Simulation summary

According to SCAN, a film, in (100) orientation, of InGa₂P₂As (~8 Å thick, indexed on the ordered crystal's axes) has a calculated energy band gap of 1.48 eV.
At the r²SCAN+rVV10 level, orthorhombic NiGe in Pnma, orthorhombic shows a calculated energy band gap of 0.00 eV.
According to HSE03, the tetragonal ordered PbTe₀.₅S₀.₅(110) surface in P4/mmm, tetragonal (9.4-Å-thick slab) has a calculated energy band gap of 0.51 eV.
At the PBE+D3(BJ) level, a freestanding sheet of rhombohedral ordered In₀.₅Ga₀.₅S₀.₅Se₀.₅ in R3m, rhombohedral (3 monolayers) shows a calculated energy band gap of 0.95 eV.
At the PBE0@PBE level, a freestanding sheet of monoclinic MoSTe in Cm, monoclinic (1-layer-thick film) shows a calculated energy band gap of 2.51 eV.
At the PBE level, the (110) surface of IrNiSi2 in Pmm2 (4.5 Å film) shows a calculated energy band gap of 0.00 eV.
At the HSE06@PBE level, a freestanding sheet of Hf₂ZrSeS₅ shows a calculated energy band gap of 1.80 eV.
Experimentally, bulk SiC (4H, P63mc) has a band gap of 3.1 eV (298 K). According to PBEsol+D3(BJ), the (10-10) surface of 4H-SiC in P63mc (10.7 Å film, hydrogen-capped) has a calculated energy band gap of 2.53 eV.
Measurements on bulk Ta (Im-3m) find a band gap of 0 eV (a metal, no gap). At the rVV10 level, the bcc Ta(110) surface (18.5-Å-thick slab) shows a calculated energy band gap of 0.00 eV.
At the PBE0@PBE level, trigonal CdBeSeTe in P3m1, trigonal shows a calculated energy band gap of 2.67 eV.
According to PBE0@PBE, a freestanding sheet of SbOBr has a calculated energy band gap of 3.29 eV.
At the PBEsol level, the monoclinic ordered Sn₀.₂Ge₀.₈Se₀.₄Te₀.₆(010) surface in Cm, monoclinic (6.2-Å-thick slab) shows a calculated energy band gap of 0.43 eV.
When bulk MgSiN2 (Pna21) is measured, the band gap is 5.6 eV (X-ray emission and absorption). At the PBEsol level, the orthorhombic MgSiN₂(100) surface (13.2-Å-thick slab) shows a calculated energy band gap of 2.29 eV.
According to HSE06, the scheelite-type BiAsO₄(001) surface (5.8-Å-thick slab) has a calculated energy band gap of 4.01 eV.
At the LDA level, smithsonite (ZnCO₃) shows a calculated energy band gap of 3.56 eV.
According to LDA, Pb5S3Se2 in R-3m has a calculated energy band gap of 0.15 eV.
According to HSE06, a film, in (110) orientation, of TiSnS₄ (thickness t ≈ 8 Å (ordered-cell indices), Se substitution at the outermost S sites) has a calculated energy band gap of 1.32 eV.
At the HSE06@PBE level, the orthorhombic Cd₃SeTe₂(010) surface in Imm2, orthorhombic (20.6-Å-thick slab) shows a calculated energy band gap of 1.49 eV.
As measured, bulk HgTe (F-43m) has a band gap of 0 eV (a semimetal, at an unstated temperature). According to PW91, the cubic HgTe(110) surface in F4̄3m, cubic (6.9-Å-thick slab) has a calculated energy band gap of 0.82 eV.
At the HSE06@PBE level, the (110) surface of MgHfN2 in I-42d (5.1 Å film) shows a calculated energy band gap of 2.24 eV.
At the r2SCAN level, tetragonal Ta₂V₃CN₄ in I4/mmm, tetragonal shows a calculated energy band gap of 0.00 eV.
At the PBEsol level, the (101) surface of FeSn2 in I4/mcm (8.1 Å film) (remark: not the ground state) shows a calculated energy band gap of 0.00 eV.
According to PBE+D3(BJ), monoclinic PbSnI₄ in P2/m, monoclinic has a calculated energy band gap of 1.88 eV.
At the HSE06 level, orthorhombic ordered In₀.₅Al₀.₂₅Ga₀.₂₅P₀.₂₅As₀.₇₅ in Pmm2, orthorhombic shows a calculated energy band gap of 1.37 eV.
According to MS2, the orthorhombic ordered K₀.₅Na₀.₅LiTe(110) surface in Pmma, orthorhombic (9.3-Å-thick slab) has a calculated energy band gap of 2.53 eV.
According to PBEsol, a film, in (100) orientation, of RuCoGeSi (thickness t ≈ 14 Å (ordered-cell indices), Pd substitution at the outermost Ge sites) has a calculated energy band gap of 0.00 eV.
As measured, bulk AlCu (C2/m) has a band gap of 0 eV (metallic, no gap). At the revPBE level, the (100) surface of eta2-AlCu in C2/m (6.0 Å film) shows a calculated energy band gap of 0.00 eV.
In experiments on bulk HgSe (F-43m), the band gap is 0.0 eV (zero-gap material). At the PBEsol level, the zinc-blende HgSe(110) surface (8.8-Å-thick slab) shows a calculated energy band gap of 0.54 eV.
At the PBE level, monoclinic Sb₃AlGa₂P₂As₄ in Cm, monoclinic shows a calculated energy band gap of 0.00 eV.
At the GW (G0W0@PBE) level, KInTe2 in I4/mcm shows a calculated energy band gap of 1.74 eV.
According to PBE0@PBE, the tetragonal SrMoO₄(001) surface (12.2-Å-thick slab) has a calculated energy band gap of 6.21 eV.
According to PBE, a film, in (110) orientation, of BN (around 9 Å in thickness) has a calculated energy band gap of 2.30 eV.